DFT results

| crystal | symmetry | case | method | atomic volume [Å³ per atom] | experiment |
|---|---|---|---|---|---|
| rhombohedral Ba2OTe | R-3m, No. 166 | (11-20) biaxial strain, ε = +1.5% | GGA-PBE | 31.5 | unstrained Ba2OTe (P4/nmm): volume = 31.49 Å³/atom (200 K, diffraction) |
| monoclinic CdZn3Te4 | Cm, No. 8 | (001) biaxial strain, ε = -2.25% | PET-OMat-S (machine-learned potential) | 30.4 | - |
| CaCu5-type YCo5 | - | (10-10) biaxial strain, ε = -0.5% | GGA-PBE | 13.7 | unstrained YCo5 (P6/mmm): volume = 13.88 Å³/atom (diffraction) |
| cubic Li2LaGa | Fm-3m, No. 225 | - | RPBE+D3 | 21.1 | - |
| cubic perovskite CsGeCl3 | - | - | PET-OMAD-S (machine-learned potential) | 28.3 | - |
| ZrWHf2N4 | P-3m1 | - | PET-OMat-S (machine-learned potential) | 11.8 | - |
| Hf4Ni7Ge6 | Im-3m | -0.8% uniaxial strain along [001] | MACE-MPA-0 (machine-learned potential) | 14.5 | - |
| orthorhombic CdMg3S4 | Amm2, No. 38 | - | GGA-PBEsol | 24.1 | - |
| ZrN | P63/mmc | +2.25% biaxial strain in the (10-10) plane | r²SCAN | 12.5 | unstrained ZrN (Fm-3m): volume = 11.99 Å³/atom (diffraction) |
| rhombohedral Cd2SSe | R-3m, No. 166 | - | GGA-PBEsol | 21.1 | - |
| trigonal WVS2Se2 | P3m1, No. 156 | - | rev-vdW-DF2 | 18.9 | - |
| Sn2PtSe6 | P-3m1 | +1.2% uniaxial strain along [11-20] | PET-MAD-S 1.6+D3(BJ) (machine-learned potential) | 24.4 | - |
| orthorhombic SrZrO3 | Pnma, No. 62 | (001) biaxial strain, ε = +2.25% | GGA-PBEsol | 14.0 | unstrained SrZrO3 (Pnma): volume = 13.79 Å³/atom (diffraction) |
| CdNiSi2O6 | C2/c | - | PET-OMat-S (machine-learned potential) | 11.5 | - |
| forsterite (Mg2SiO4) | Pnma | -3% uniaxial strain along [100] | GGA-PBEsol | 10.2 | unstrained Mg2SiO4 (Pnma): volume = 10.34 Å³/atom (diffraction) |
| h-BN | P63/mmc | +2% uniaxial strain along [11-20] | rev-vdW-DF2 | 9.1 | unstrained BN (P63/mmc): volume = 9.04 Å³/atom (diffraction) |
| orthorhombic Sn3SSeTe | Imm2, No. 44 | - | revPBE | 29.9 | - |
| face-centered cubic Au | - | - | r²SCAN+D3(BJ) | 17.3 | volume = 16.88 Å³/atom (293 K, diffraction) |
| HfZrO4 | Pmmn | -0.75% biaxial strain in the (001) plane | PET-OMAD-S (machine-learned potential) | 10.8 | - |
| bcc Nb | - | at a pressure of 10 GPa | GFN1-xTB (tight binding) | 17.7 | Nb (Im-3m) at ambient pressure: volume = 17.98 Å³/atom (diffraction) |
| rhombohedral SnSSe | R3m, No. 160 | [1-100] axis strained uniaxially by -0.8% | SevenNet-0 (machine-learned potential) | 26.2 | - |
| monoclinic HfZrTi4N6 | C2, No. 5 | - | PET-OMat-S (machine-learned potential) | 10.5 | - |
| gamma-Nb4N3 | I4/mmm, No. 139 | - | GGA-PBE | 12.0 | - |
| orthorhombic In2Al2AsSb3 | Imm2, No. 44 | - | GGA-PBEsol | 24.6 | - |
| cubic La2FeTiS6 | Fm-3m, No. 225 | - | LDA | 18.3 | - |
| GaAlN2 | Pmn21 | - | MACE-MPA-0+D3(BJ) (machine-learned potential) | 10.9 | - |
| Cs2PtCl3I3 | R3m | - | SevenNet-l3i5 (machine-learned potential) | 39.6 | - |
| monoclinic W7Ta | C2/m, No. 12 | - | EAM (force field) | 16.1 | - |
| Au4GeSiSb4 | Amm2 | - | GGA-PBE | 24.5 | - |
| triclinic CsMn2P6O18 | P-1, No. 2 | - | PBE+U | 15.4 | - |
| 2H-Si | - | (0001) biaxial strain, ε = -0.75% | r²SCAN | 19.9 | unstrained Si (Fd-3m): volume = 20.02 Å³/atom (298 K, diffraction) |
| orthorhombic Ca2MgZnN2I2 | Cmm2, No. 35 | - | PET-OMat-S (machine-learned potential) | 25.4 | - |